Computed values

Compound, Space group, System, Theory, Remark, Result, observed
Sr2Mn2OSe2F2, I4/mmm, -, B1WC, -, theoretical widest DOS gap near the Fermi level EF 2.393 eV; theoretical highest occupied to lowest unoccupied eigenvalue gap 2.393 eV; max. atomic spin moment ms 4.390 μB, -
CuGa3As2Te2, P-4m2, "Bi substituting for As, 1 in 8", HSE06, -, theoretical widest DOS gap near the Fermi level EF 0.703 eV; theoretical highest occupied to lowest unoccupied eigenvalue gap 0.703 eV, -
Cs2InF5, P4/mmm, "neutral Vac_In, 32-atom simulation cell", GW (G0W0@r2SCAN), -, theoretical widest DOS gap near the Fermi level EF 5.213 eV; theoretical highest occupied to lowest unoccupied eigenvalue gap 2.357 eV, -
CsO, Cmce, "P_O, 1 of 16 replaced", HSE06, -, theoretical widest DOS gap near the Fermi level EF 1.381 eV; theoretical highest occupied to lowest unoccupied eigenvalue gap 1.381 eV; total spin moment ms of the cell 1 μB; max. atomic spin moment ms 0.167 μB, -
Sc2Bi2Sb2Te9, -, "neutral Sb-on-Te antisite (site 8 of 9) in a sheet, 30-atom cell", HSE06, -, theoretical widest DOS gap near the Fermi level EF 1.254 eV; theoretical highest occupied to lowest unoccupied eigenvalue gap 0.000 eV, -
Hg3Zn2SeTe4, Imm2, -, PBE0, -, theoretical widest DOS gap near the Fermi level EF 0.992 eV; theoretical highest occupied to lowest unoccupied eigenvalue gap 0.992 eV, -
In2GaAlP4, Amm2, -, LAK, -, theoretical widest DOS gap near the Fermi level EF 1.974 eV; theoretical highest occupied to lowest unoccupied eigenvalue gap 1.974 eV, "Al0.25Ga0.25In0.5P (alloy, F-43m): band gap 2.25 eV (disordered alloy, at direct-indirect crossover composition)"
In6P5As, Pm, -, HSE06, -, theoretical widest DOS gap near the Fermi level EF 1.200 eV; theoretical highest occupied to lowest unoccupied eigenvalue gap 1.200 eV, -
Li2CuAsS4, I-42m, -, r2SCANh, -, theoretical widest DOS gap near the Fermi level EF 1.917 eV; theoretical highest occupied to lowest unoccupied eigenvalue gap 1.917 eV, -
Ba4SeTe3, Pmmm, -, optB88-vdW, -, theoretical widest DOS gap near the Fermi level EF 2.111 eV; theoretical highest occupied to lowest unoccupied eigenvalue gap 2.111 eV, -
stannite Cu2CdSnSe4, -, "O_Se, 1 of 16 replaced", HISS+SOC, -, theoretical widest DOS gap near the Fermi level EF 0.778 eV; theoretical highest occupied to lowest unoccupied eigenvalue gap 0.778 eV, undoped Cu2CdSnSe4 (I-42m): band gap 0.96 eV
TeI4, P-1, "neutral Vac_I (site 3 of 4), 30-atom simulation cell", HSE06+D3(BJ), doubtful, theoretical widest DOS gap near the Fermi level EF 0.900 eV; theoretical highest occupied to lowest unoccupied eigenvalue gap 0.900 eV, -
KZnSb, P-6m2, "Li_Zn, 1 of 8 replaced", r2SCAN+D3(BJ), doubtful, theoretical widest DOS gap near the Fermi level EF 0.732 eV, -
CsLi2H3O3, P21/m, -, DD-RSH-CAM, -, theoretical widest DOS gap near the Fermi level EF 8.752 eV; theoretical highest occupied to lowest unoccupied eigenvalue gap 8.752 eV, -
Mg2Cd3ZnSe6, Cm, "neutral Mg_i, 36-atom simulation cell", r2SCAN, -, theoretical widest DOS gap near the Fermi level EF 0.753 eV; theoretical highest occupied to lowest unoccupied eigenvalue gap 0.274 eV, -
Hf3Zr2S9Te, -, sheet, r2SCAN, -, theoretical widest DOS gap near the Fermi level EF 0.479 eV; theoretical highest occupied to lowest unoccupied eigenvalue gap 0.479 eV, -